Computed values

K5CuO2S in P4/mmm by r2SCAN+rVV10 => CBM effective mass 1.30 m0
lithium yttrium magnesium sulfide (LiYMg2S4) in P2/m by r²SCAN => occupation n_4d per Y atom 1.8, occupation n_3p per S atom 5.2, sulfur 3p band centre (filled states only, valence band top at zero) -1.99 eV
BCsK2O3 in Pmmn by r2SCAN shifted to the HSE06 gap => E_onset (direct absorption, α = 1/μm) 5.39 eV, computed energy difference ΔE (absorption onset minus band gap) 0.94 eV, E_onset (direct absorption, α = 10/μm) 6.13 eV, direct absorption coefficient at 589 nm 0.00 per μm, ideal PCE at 0.5 μm absorber thickness (direct transitions only) 0.0 %
PtIn4 intermetallic in P4/mmm by r²SCAN => CIELAB lightness L* 84, color coordinate a* 1, color parameter b* -4, CIELAB chroma C* 5
BO5SbZn in C2/c by HSE06 => computed direct band gap 4.40 eV, computed band gap with SOC 4.40 eV, computed E_g^dir (with SOC) 4.40 eV
YNiAl4 intermetallic in Pmma by r²SCAN => average Bader volume of Y 16.5 Å^3, average Bader volume of Ni 28.9 Å^3, average Bader volume of Al 14.2 Å^3
calcium sulfide (Ca6S5) in C2/m by HSE06 => computed direct band gap 0.99 eV, computed band gap with SOC 0.90 eV
rubidium lanthanum plutonium oxide (Rb2La2PuO6) in C2/m by r2SCAN+U => absolute value of eQV_zz/h at the lanthanum nucleus 120 MHz, highest zero-field quadrupole resonance frequency of the La nuclei 25.7 MHz
MgV2Ru3 in P4/mmm by r²SCAN => absolute value of eQV_zz/h at the vanadium nucleus 2.00 MHz, highest zero-field quadrupole resonance frequency of the V nuclei 0.428 MHz
Zr6RuZn5 in Cmmm by r²SCAN => main component V_zz of the EFG tensor at Ru 1.70 ×10²¹ V/m², EFG asymmetry (Ru) 0.42, absolute value of eQV_zz/h at the ruthenium nucleus 18.9 MHz, highest zero-field quadrupole resonance frequency of the Ru nuclei 5.50 MHz
Hf2PdPt9 intermetallic in P4/mmm by r²SCAN => CIELAB lightness L* 83, color coordinate a* -2, color parameter b* 5, CIELAB chroma C* 6
C18H14O4 in P-1 by r²SCAN => r2SCAN band gap before spin-orbit correction 1.78 eV
calcium bismuth osmium oxide (CaBiOsO6) in P-31c by r²SCAN => Curie point temperature 275 K, MFA critical temperature T_c 382 K, Weiss temperature 382 K, energy width of the spin-wave spectrum 294 meV
cobalt chromium tungsten oxide (CoCrWO6) in P42nm by r2SCAN+U => average spin moment m_s per Cr site including the moments it induces 3 μB
alpha-germanium selenide by r2SCAN+rVV10 => pressure coefficient of the band gap dE_g/dP -61.9 meV/GPa, computed dE_g/d ln V 1.59 eV, computed V(∂E_g^dir/∂V) 1.59 eV, inverse volume compressibility 25.8 GPa [lab value: bulk modulus = 37.9 GPa]
C28H28Br2N4O10Zn in P-1 by r2SCAN+rVV10 => mean atoms-in-molecules (AIM) charge on N -1.31 e, mean atoms-in-molecules (AIM) charge on H 0.23 e, mean atoms-in-molecules (AIM) charge on Zn 1.39 e, mean atoms-in-molecules (AIM) charge on C 0.36 e, mean atoms-in-molecules (AIM) charge on O -1.25 e, mean atoms-in-molecules (AIM) charge on Br -0.10 e
C7H5NO5Sr in P-1 by r2SCAN+rVV10 => DOS effective mass m_d* of the conduction band 9.8 m0, effective DOS N_c (T = 300 K) 7.7e+20 per cm³, energy separation to the next conduction band 0.08 eV, effective mass of holes 8.4 m0, effective hole mass for density of states calculations 8.9 m0, 300 K effective density of valence-band states N_V 6.7e+20 per cm³
thallium indium plutonium iodide (TlIn2PuI6) in R3 by r2SCAN+U => occupation n_6d per Pu atom 2.0, occupation n_5f per Pu atom 5.3, plutonium 5f band centre (filled states only, valence band top at zero) -1.39 eV, occupation n_5p per I atom 5.2, iodine 5p band centre (filled states only, valence band top at zero) -2.00 eV
strontium manganese iron oxide (Sr5MnFe4O10) in Fmmm by r2SCAN+U => cell volume per atom 13.9 Å³ per atom
NbW6Mo5 intermetallic in Immm by r²SCAN => imaginary part of the interband dielectric function at 3 eV 24, imaginary part of the interband dielectric function at 5 eV 25
YAgAu3 intermetallic in P21/m by r²SCAN => cell volume per atom 19.4 Å³ per atom
potassium ruthenium bromide (KRuBr5) in P-1 by r2SCAN+rVV10 => mean atoms-in-molecules (AIM) charge on K 0.86 e, mean atoms-in-molecules (AIM) charge on Ru 1.07 e, mean atoms-in-molecules (AIM) charge on Br -0.39 e
Sc2Cu4Zn5 intermetallic in Fmmm by r²SCAN => absolute value of eQV_zz/h at the copper nucleus 8.88 MHz, highest zero-field quadrupole resonance frequency of the Cu nuclei 4.44 MHz
CuKS2SeTi in P21/m by r²SCAN => E_form -1.26 eV atom⁻¹